[DFT (PBE)] quartz-type GeO2: one-third of the trace of the high-frequency dielectric tensor = 3.125, direction-averaged n(0) = 1.768, birefringence (ne − no) = 0.031; vs lab value: refractive index 1.735 (quartz), size of the birefringence 0.04 (hexagonal); GeO2 (P42/mnm): electronic permittivity 4.4 (along c)
[DFT-LDA] B2NP (space group R3m): calculated smallest direct gap = 1.425 eV
[r2SCAN meta-GGA] HfMgB4 (space group Pmmm), substitutional lithium on the magnesium site (Li_Mg), 1 in every 4 substituted: energy of substitution = 0.2 eV
[DFT (PBE)] Al2InLu2As (space group Amm2): unit-cell edge length a = 5.821 Å, unit cell dimension b = 4.212 Å, c-axis lattice parameter = 10.42 Å, density = 7.716 g cm⁻³, mean distance to the closest neighbouring atom = 2.870 Å, closest atom–atom distance = 2.822 Å
[PBEsol+U] TiLi2O3 (space group Immm), (010) slab, 5.9 Å thin film: ionization potential (IP) = 4.9 eV
[optB88-vdW] WC-type NbN (space group P-6m2), (11-20) surface, 8.8 Å film: electron work function = 4.4 eV; vs lab value: NbN (phase not stated): work function 3.92 eV
[r2SCAN+SOC] W2GeSi3 (space group Cmmm), (010) slab, 11.9 Å thin film: electron work function = 4.5 eV
[DFT (PBE)] AlScO3 (space group R3c), substitutional cobalt on the aluminum site (Co_Al), doped with 25% cobalt: unit-cell edge length a = 5.113 Å, c-axis lattice parameter = 13.32 Å, mean dopant–neighbour distance over the 6 closest atoms = 1.958 Å, change in average atomic volume = 0.013 %
[DFT (PBEsol)] Ge3N4 (space group I-43d): empirically predicted hardness HV = 15.09 GPa, longitudinal wave velocity of the polycrystalline aggregate = 7.476 km/s, transverse wave speed cT in a polycrystalline solid = 4.168 km/s, Debye temperature from elastic wave velocities = 615.8 K; vs lab value: Ge3N4 (Fd-3m): nanoindentation hardness 31 GPa (polycrystal, nanoindentation)
[PBEsol+D3(BJ)] alpha-Si3N4 (space group P31c), substitutional carbon on the nitrogen site (C_N) (site 2 of 4), 1 in every 16 substituted: calculated largest spacing between adjacent energy levels near the Fermi level = 2.825 eV, calculated E_gap (HOMO-LUMO) = 0.000 eV; vs lab value: undoped Si3N4 (P31c): optical gap 5.6 eV (powder, diffuse reflectance edge)
[DFT (PBE)] IrRu (space group R-3m), (11-20) slab, 9.5 Å thin film: electron work function = 4.8 eV
[PET-OMat-S (machine-learned potential)] AuCoSi2 (space group Pmn21), neutral vacancy on the silicon sublattice (V_Si) (site 2 of 2), 32-atom supercell, elemental reference states: defect formation enthalpy ΔHf = 0.0 eV
[r2SCAN+rVV10] CoMnTi2 (space group Fm-3m), neutral titanium-on-manganese antisite defect (Ti_Mn), calculated in a cell of 32 atoms: density of states within about 0.4 eV of the Fermi energy = 0.555 states/eV per atom
[MACE-MPA-0 (machine-learned potential)] IrPtO4 (space group Cmmm) (remark: without LO-TO splitting): top zone-centre optical mode = 630 1/cm
[DFT (PBEsol)] Ga3PSb2 (space group P3m1), neutral P vacancy, 24-atom cell: density of states within about 0.4 eV of the Fermi energy = 0.269 states/eV per atom
[rSCAN] bct Sn (space group I4/mmm), (101) surface, 11.0 Å film: electron work function = 4.2 eV; vs lab value: Sn (I41/amd): work function 4.39 eV (mean of literature values)
[PET-MAD-S 1.6+D3(BJ) (machine-learned potential)] ScCl3 (space group R-3), two-dimensional (2D) nanosheet, 2 layers thick: cleavage energy Ecl = 0.2 J m⁻²
[optB88-vdW] Nb2SeS3Br4 (space group Cm), sheet, 1 layer: EA = 4.3 eV
[HSE06@PBE] ZnLiSb (space group P63mc), (11-20) slab, 6.5 Å thin film: calculated E_gap = 0.7 eV
[HSE06 hybrid DFT] Mg2AsCl (space group R3m), (11-20) surface, 4.4 Å film: calculated smallest direct gap = 2.643 eV
[DFT (PBE)] In3P2As (space group P3m1), (11-20) surface, 6.4 Å film: calculated E_gap = 0.7 eV
[HSE06@PBE] NbYO4 (space group Imm2), (010) slab, 9.9 Å thin film: EA = 2.7 eV
[PBE+D3(BJ)] WSSe (space group R3m), two-dimensional (2D) nanosheet, 1L: cleavage energy Ecl = 0.6 J m⁻²
[PET-OMAD-S (machine-learned potential)] Mo3TaN4 (space group P-3m1): elastic stiffness constant C44 = 224.9 GPa, Hill-averaged Poisson ratio = 0.254, longitudinal wave velocity of the polycrystalline aggregate = 7.455 km/s, transverse wave speed cT in a polycrystalline solid = 4.281 km/s, Debye temperature from elastic wave velocities = 657.0 K